Calculated properties

Within MN15-L, W2Pt2AlCu (P4mm) (1 + 1 superlattice) is found to have a density of states within about 0.4 eV of the Fermi level of 0.541 states/eV per atom.

Sr$_{2}$CaNBi (No. 123) was studied in DFT-PBEsol, where its formation energy equals -0.98 eV per atom.

Within DFT (r2SCAN), CuHg$_{2}$BS$_{4}$ (No. 82) is found to have an onset of strong absorption (10 per μm) of 1.838 eV, a reflectance at 589 nm of 34.16 %, a refractive index at 589 nm of 3.566, an extinction coefficient at 589 nm of 0.905, a refractive index at 193 nm of 2.019 and an extinction coefficient at 193 nm of 1.622.

Within DFT (LDA), Hf$_{3}$Nb$_{3}$Si$_{2}$ (No. 155) ((1+1) SL) (remark: doubtful: it includes the strain energy of another functional's geometry) is found to have a formation energy of -0.32 eV per atom.

Within PBEsol+DMFT, β′-NbRu is found to have a calculated band gap of 0.00 eV.

Within DFT-PBEsol, Ag$_{4}$Pb$_{2}$Se$_{3}$S$_{3}$ (No. 8) ((1+1) SL) is found to have a mean distance from S to its 4 nearest neighbours of 2.521 Å and a mean distance from Se to its 4 nearest neighbours of 2.630 Å.

AgCuCdSnSe2S2 (C2) (1 + 1 superlattice) was studied in MS2 (remark: doubtful: the gap is so narrow that the bands may be crossed or inverted), where its calculated band gap equals 0.08 eV.

inverse Heusler Mn$_{2}$CoGe (No. 216) was studied in DFT-PBEsol (remark: doubtful), where its density of states within about 0.4 eV of the Fermi level equals 0.783 states/eV per atom and its largest spin moment on one atom equals 2.616 μB.

Within PET-OMAD-S (machine-learned potential), CsZnP (No. 194) is found to have a volume of 27.4 Å³ per atom.

Within PET-OMat-S (machine-learned potential), Ba$_{2}$Co$_{3}$Rh$_{3}$Pb$_{4}$ (No. 191) ((1+1) SL) is found to have a volume of 22.0 Å³ per atom.

NiPtO$_{4}$ (No. 164) ((2+2) SL) was studied in HISS+SOC, where its calculated band gap equals 1.87 eV.

stannite Cu$_{2}$CdGeSe$_{4}$ (No. 121) was studied in DFT-PBEsol, where its volume equals 22.7 Å³ per atom.

KGaOS (Pmm2) was studied in DFT (r2SCAN), where its volume equals 20.5 Å³ per atom.

Within DFT (r2SCAN), AlB2-type LuB$_{2}$ is found to have a density of 9.791 g/cm³, a mean distance to the nearest neighbour of 2.118 Å, a lattice constant a of 3.231 Å, a lattice constant c of 3.687 Å and a mean distance from Lu to its 12 nearest neighbours of 2.623 Å. In the lab, LuB2 (P6/mmm) shows a density of 9.76 g/cm³ (hexagonal) and a = 3.246, c = 3.704 Å (hexagonal).

SrSe$_{2}$Te (No. 113) was studied in hybrid DFT (HSE06), where its calculated band gap equals 1.79 eV.

Fe$_{2}$NiGa (No. 216) was studied in RPA@PBEsol (remark: doubtful: it includes the strain energy of another functional's geometry), where its formation energy equals -0.20 eV per atom.

HfTi6In (P-6m2) was studied in PET-OMat-S (machine-learned potential), where its volume equals 18.5 Å³ per atom.

Within DFT (r2SCAN), Cu$_{2}$Al$_{3}$ (No. 164) is found to have a volume of 14.5 Å³ per atom.

Within optB88-vdW, Zn$_{2}$HfSnO$_{6}$ (No. 146) ((1+1) SL) is found to have a mean electron effective mass of 0.30 electron masses.

Within MACE-MPA-0 (machine-learned potential), BaSrO4 (C2/m) (1 + 1 superlattice) is found to have a shear modulus (Hill average) of 38.92 GPa, a Young's modulus (Hill average) of 100.6 GPa, a highest zone-centre vibration of the computed cell of 899.8 cm⁻¹, a Poisson's ratio (Hill average) of 0.292, a longitudinal speed of sound in a polycrystal of 5.164 km/s and a transverse speed of sound in a polycrystal of 2.799 km/s.

Within AM05, Ti$_{2}$Pd$_{3}$Pt$_{3}$ (No. 166) ((2+2) SL) is found to have a calculated band gap of 0.00 eV.

Within revTPSS, BaSrMgZnN (No. 47) ((1+1) SL) is found to have a density of states within about 0.4 eV of the Fermi level of 0.661 states/eV per atom.

Within SevenNet-l3i5 (machine-learned potential), Cu$_{3}$Ag$_{3}$Al$_{2}$ (No. 25) ((1+1) SL) is found to have a shear modulus (Hill average) of 27.59 GPa, a Young's modulus (Hill average) of 76.44 GPa, a highest zone-centre vibration of the computed cell of 255.8 cm⁻¹, a Poisson's ratio (Hill average) of 0.385, a longitudinal speed of sound in a polycrystal of 4.322 km/s and a transverse speed of sound in a polycrystal of 1.866 km/s.

ordered AlSb$_{0.5}$As$_{0.5}$ (No. 65) ((1+1) SL) was studied in hybrid DFT (HSE06), where its formation energy equals -0.37 eV per atom.

AgAuIn$_{4}$ (No. 164) ((4+4) SL) was studied in DFT (r2SCAN), where its density equals 9.256 g/cm³, its mean distance to the nearest neighbour equals 2.870 Å, its lattice constant a equals 3.461 Å, its lattice constant c equals 52.85 Å, its mean distance from Ag to its 6 nearest neighbours equals 2.903 Å and its mean distance from Au to its 6 nearest neighbours equals 2.837 Å.

Within r2SCAN+rVV10, AlGaSSe2 (Imm2) (1 + 1 superlattice) is found to have a median energy of the optical transitions of 6.334 eV.

Within hybrid DFT (HSE06), 4H-SiC is found to have a volume of 10.3 Å³ per atom. Measurements on SiC (R3m) find a volume of 10.33 Å³/atom (diffraction).

alpha-Cr was studied in DFT (r2SCAN), where its lattice constant a equals 2.819 Å, its density equals 7.706 g/cm³, its mean distance to the nearest neighbour equals 2.442 Å and its mean distance from Cr to its 8 nearest neighbours equals 2.442 Å. Measurements on it find a = 2.885 Å (annealed, X-ray diffraction) and a density of 7.15 g/cm³ (cubic, 298 K).

Within hybrid DFT (HSE06), Ga$_{2}$Al$_{2}$PAs$_{3}$ (No. 25) is found to have a volume of 22.1 Å³ per atom.

Within evGW0@PBEsol, a two-dimensional crystal of Ca$_{2}$In$_{2}$S$_{5}$ is found to have a calculated band gap of 2.66 eV.

Within WC, Hf$_{6}$MnInBi (No. 174) (remark: doubtful: it includes the strain energy of another functional's geometry) is found to have a formation energy of -0.21 eV per atom.

LiHg$_{2}$InSe$_{2}$S$_{2}$ (No. 5) ((1+1) SL) was studied in DFT-PBEsol, where its formation energy equals -0.56 eV per atom.